Simulation summary

Calculations on ordered InSb₀.₇₅As₀.₂₅ (P-43m) with DFT (LDA) (remark: doubtful: it includes the strain energy of another functional's geometry) yield a ΔH_mix relative to InAs (F-43m) and InSb (F-43m) of 15.03 meV per atom. With PBE+D3, we obtain for c-boron nitride (at 2 GPa) an average volume per atom of 6 Å³ per atom. Experimentally, BN (F-43m) at ambient pressure has a volume of 5.91 Å³/atom (diffraction). With DFT-PBEsol, we obtain for NbVMo (I4mm) (remark: without LO-TO splitting) a highest-frequency Γ mode without LO–TO splitting of 260 cm-1. Calculations on rock-salt gallium(II) telluride with DFT-PBE yield an average DOS within approximately ±0.2 eV of the Fermi level of 0.385 states/eV per atom and a mean Fermi velocity ⟨vF⟩ of 11.73 10⁵ m/s. With DFT-PBEsol, we obtain for B3 beryllium sulphide a GH of 66.06 GPa, a Young's modulus (Voigt–Reuss–Hill average) of 161.5 GPa, a c11 of 159.8 GPa, a c12 of 65.50 GPa, a c44 of 82.83 GPa and a frequency of the highest optical mode at Γ in the computed cell of 662.1 cm-1. Calculations on TiVB₂ (P4/mmm) with MACE-MPA-0 (machine-learned potential) (remark: without LO-TO splitting) yield a highest-frequency Γ mode without LO–TO splitting of 662 cm-1. Calculations on perovskite potassium magnesium trifluoride (Pm-3m) with DFT (LDA) yield an average volume per atom of 12 Å³ per atom. In experiments on KMgF3 (Pm-3m), the volume is 12.70 Å³/atom (diffraction). Calculations on zinc-blende aluminium arsenide (-3% uniaxial strain along [111], other dimensions held) with DFT-PBE yield a hole eff. mass (directional harmonic avg.) of 0.240 mₑ, a strain-induced change in total energy of 9.345 meV per atom and a longitudinal stress in uniaxial tension (+) or compression (−) of -4.250 GPa. With DFT-PBEsol, we obtain for ZrWC2 (P-6m2) an average volume per atom of 11 Å³ per atom. With PET-OMAD-S (machine-learned potential), we obtain for LaSn₂Pb (P4/mmm) a ΔHf of -0.5 eV per atom. With DFT-PBE, we obtain for SrGaSiH (P3m1) (+2% biaxial strain in the (0001) plane, other dimensions held) a conduction-band effective mass of 0.26 mₑ. Calculations on lithium carbodiimide (I4/mmm) with rSCAN yield an average volume per atom of 12 Å³ per atom. Measurements on Li2CN2 (I4/mmm) find a volume of 11.78 Å³/atom (diffraction).